Q: What does r2SCAN give for Li5Ba [P6/mmm] (remark: without LO-TO splitting)?
A: The highest phonon wavenumber at q = 0 (without LO–TO splitting) is 319 1/cm.

Measurements on NaCl (Fm-3m) find a highest zone-centre phonon of 164 cm⁻¹ (film, far-infrared transmission).
Task: estimate the PBEsol result for B1 sodium chloride ((001) plane strained biaxially by +1.5%) (remark: without LO-TO splitting).
Answer: highest phonon wavenumber at q = 0 (without LO–TO splitting) 182 1/cm

Experimentally, NaHF2 (R-3m) at ambient pressure has a highest zone-centre phonon of 1500 cm⁻¹ (A2u, HF2 asymmetric stretch, broad band, vibrational and neutron spectroscopy).
Q: What does PBEsol give for sodium bifluoride [R-3m] (pressurized to 4 GPa) (remark: without LO-TO splitting)?
A: The highest phonon wavenumber at q = 0 (without LO–TO splitting) is 1842 1/cm.

Task: estimate the PBE result for AlGa2NAs2 [I-4m2] (remark: without LO-TO splitting).
Answer: highest phonon wavenumber at q = 0 (without LO–TO splitting) 442 1/cm